Computed values

DFT-r2SCAN predicts that orthorhombic Ca3YLu2Rh6 (Cmmm) has a volume of 19 Å³ per atom.
SCAN+rVV10 predicts that tetragonal PbMg4SeTe4 (I4/mmm) (external pressure of 4 GPa) has a volume of 25 Å³ per atom.
SOGGA predicts that TaVCu6Zn4 (I4/mmm) has a volume of 13 Å³ per atom.
LAK gives tetragonal TiWRu4Al2 (P4/mmm) a volume of 14 Å³ per atom.
DFT (LDA) gives hexagonal dilithium peroxide (LiO) (P-62m) (uniaxially strained by +2% along [1-100]) a volume of 8 Å³ per atom. In the lab, unstrained LiO (P63/mmc) shows a volume of 8.47 Å³/atom (diffraction).
LAK gives tetragonal CsLi2SeCl (I4mm) a volume of 26 Å³ per atom.
DFT-r2SCAN gives L10 AuCu (uniaxially strained by -1% along [110]) a volume of 14 Å³ per atom. When unstrained AuCu (P4/mmm) is measured, the volume is 14.39 Å³/atom (diffraction).
DFT (LDA) gives tetragonal Cs2CdZrO4 (I-4) a volume of 21 Å³ per atom.
HSEsol gives tetragonal LaPtSi (I41md) a volume of 22 Å³ per atom.
HISS predicts that CuInTe2 (I-42d) has a volume of 30 Å³ per atom. In the lab, CuInTe2 (I-42d) shows a volume of 29.33 Å³/atom (diffraction).
WC predicts that orthorhombic Sr2Au2AsPO8 (Amm2) has a volume of 14 Å³ per atom.
DFT-r2SCAN predicts that monoclinic Ti5Te (C2/m) has a volume of 18 Å³ per atom.
DFT-PBEsol gives wurtzite boron monophosphide (P63mc) a volume of 12 Å³ per atom. Measurements on BP (F-43m) find a volume of 11.68 Å³/atom (diffraction).
DFT-HSE06 predicts that orthorhombic Hf2PtSi2 (Immm) has a volume of 16 Å³ per atom.
DFT-HSE06 gives Li2GeSTe2 (P3m1) a volume of 21 Å³ per atom.
DFT (LDA) predicts that orthorhombic AuCu4InSn2 (Pmm2) has a volume of 17 Å³ per atom.